First-principles data

RPBE gives NiCu in Pmmn (remark: doubtful) a volume per atom of 11.8 Å3/atom.
DFT-PBE gives GeSiO4 in P21 (-2.4% biaxial strain in the (100) plane) a volume per atom of 14.7 Å3/atom.
PBE+D4 gives tetragonal In4Sb3Bi in P-4m2, No. 115 a volume per atom of 36.3 Å3/atom.
DFT (LDA) gives CoTi2 in Fm-3m a volume per atom of 15.0 Å3/atom. In experiments on CoTi2 (Fd-3m), the volume is 12.70 Å³/atom (diffraction).
DFT-PBE predicts that trigonal Cs4BiTaF12 in P-3m1, No. 164 (under uniaxial strain of -3% in the [1-100] direction) has a volume per atom of 23.4 Å3/atom.
PET-OMAD-S (machine-learned potential) predicts that hexagonal Nb2VN3 in P-6m2, No. 187 (at 8 GPa) has a volume per atom of 9.7 Å3/atom.
DFT (LDA) predicts that TaNbCN in Pmn21 has a volume per atom of 10.8 Å3/atom.
vdW-DF-C09 gives CuAu-I ordered InGaAs2 in P-4m2 a volume per atom of 26.1 Å3/atom.